First-principles data

1. In4Se3S (P63mc), (11-20) surface: r²SCAN+rVV10 surface energy σ 0.77 J/m2
2. InAl<sub>2</sub>P<sub>3</sub> (#44): r²SCAN+rVV10 ρ 3.31 g/cc, energy above the lowest-energy combination of other phases 4 meV/atom, cohesive energy of the solid 4.07 eV/atom
3. Rb<sub>2</sub>Rh<sub>3</sub>Te<sub>6</sub> (#12): DFT-r2SCAN phonon-limited resistivity at room temperature along the most conductive direction (r2SCAN) 196.76 uOhm cm
4. Hf<sub>5</sub>TaFe<sub>6</sub> (#65): DFT-r2SCAN volume per atom 15.2 Å³ per atom
5. Sn<sub>3</sub>WO<sub>6</sub> (#1): DD-r²SCANH with spin-orbit coupling E<sub>g</sub>^dir − E<sub>g</sub> (DD-r2SCANH) 0.02 eV
6. phosphorus oxynitride (#24): DFT-HSE06 E<sub>f</sub> -1.22 eV/atom [experiment: PON (alloy, I-42d): formation enthalpy -371.7 kJ/mol (298 K, high-temperature solution calorimetry in sodium molybdate melt)]
7. Bi4Te3S3 (R3m): r²SCAN's bands fitted to HSE06's (with spin-orbit coupling) electronic band gap used (HSE06 hybrid functional, spin-orbit effects included) 0.10 eV
8. HfMoAl<sub>6</sub> (#123): DFT-r2SCAN ρ 5.73 g/cc, energy above the lowest-energy combination of other phases 18 meV/atom, cohesive energy of the solid 4.57 eV/atom, electronic density of states at the Fermi level N(E<sub>F</sub>) 0.30 per eV per atom